First-principles data

Compound & Symmetry & System & measured & Method & Remark & Result \\
\hline
FrCs$_{3}$I$_{4}$ & Cmmm, #65 & on the lattice of FrCs3Br4 & - & HSEsol & - & computed minimum direct band gap 4.910 eV \\
TiMoNiAu & P4mm, #99 & - & - & DFT-PBEsol & without LO-TO splitting & maximum zone-center phonon frequency (no LO-TO splitting) 253 cm-1 \\
Y$_{3}$Sb$_{2}$Se & P-3m1, #164 & - & - & DFT-PBEsol & - & electron-phonon resistivity at 300 K 29.2 uOhm cm \\
ScAgS2 & P3m1 & - & - & DFT (r2SCAN) & without LO-TO splitting & maximum zone-center phonon frequency (no LO-TO splitting) 357 cm-1 \\
CsRb$_{3}$TeHI & Imm2, #44 & +4.5% shear strain between [100] and [010] & - & DFT (r2SCAN) & - & softest optical mode frequency at q = 0 (negative if unstable) 26.73 cm-1; ⟨ε$_{∞}$⟩ 3.188; mean long-wavelength refractive index 1.786 \\
Li6Br2I3Cl & P1 & - & - & PET-OMat-S+D3(BJ) (machine-learned potential) & - & volume 26.3 Å³/atom \\
InGa$_{4}$P$_{2}$As$_{3}$ & R3m, #160 & at 4 GPa & - & hybrid DFT (HSE06) & - & lattice constant a 3.952 Å; cell parameter along the c axis 48.51 Å; crystal density 5.166 g cm⁻³; average nearest-neighbour interatomic distance 2.386 Å; shortest P–X distance (X in the first shell) 2.324 Å; maximum first-shell P–neighbour separation r$_{max}$ 2.467 Å \\
Hf$_{2}$ZrN$_{4}$ & C2/m, #12 & - & - & DFT (LDA) & - & electron effective mass m* 0.58 m_0 \\
CoB & Pnma, #62 & - & density 7.25 g/cm³ (291 K), a = 5.243, b = 3.037, c = 3.948 Å (diffraction, on the paper's own axes) & DFT (r2SCAN) & - & crystal density 7.666 g cm⁻³; average nearest-neighbour interatomic distance 1.950 Å; lattice constant a 5.113 Å; unit cell dimension b 3.045 Å; cell parameter along the c axis 3.882 Å; minimum pair distance r$_{min}$ around Co sites 2.064 Å \\
Mo$_{2}$IrZn & P4/mmm, #123 & on the lattice of Fe2IrZn & - & PBEsol+SOC & - & mean density of states in a window of roughly ±0.2 eV centred on E$_{F}$ 0.727 states/eV per atom \\
AgLiSn2Br6 & R3 & on the lattice of NaLiSn2Br6 & - & DD-RSH-CAM & - & computed bandgap energy 4.48 eV \\
LiZrRhPb & F-43m, #216 & - & - & BLYP & doubtful & harmonic mean of the directional hole effective masses 0.648 m_0 \\
Al$_{3}$BN$_{2}$As$_{2}$ & Cm, #8 & - & - & DFT-PBEsol & - & formation energy from the elements -0.55 eV/atom \\
LiNbOsPb & F-43m, #216 & - & - & DFT (LDA) & - & elastic modulus C$_{44}$ 77.42 GPa; Poisson's ratio ν$_{H}$ in the Hill approximation 0.346; longitudinal sound velocity v$_{l}$ (polycrystalline) 4.470 km/s; shear sound speed (polycrystalline) 2.167 km/s; Debye temperature from elastic constants 287.3 K \\
gamma-CsPbI$_{3}$ & Pnma, #62 & +0.5% biaxial strain in the (001) plane & - & MACE-MPA-0 (machine-learned potential) & - & E(ε) − E(0) 0.125 meV atom⁻¹; average in-plane stress (σ$_{xx}$ + σ$_{yy}$)/2 (tensile > 0) 0.082 GPa \\
MgHg3Te4 & I-42m & - & - & DFT (r2SCAN) & - & computed bandgap energy 0.37 eV \\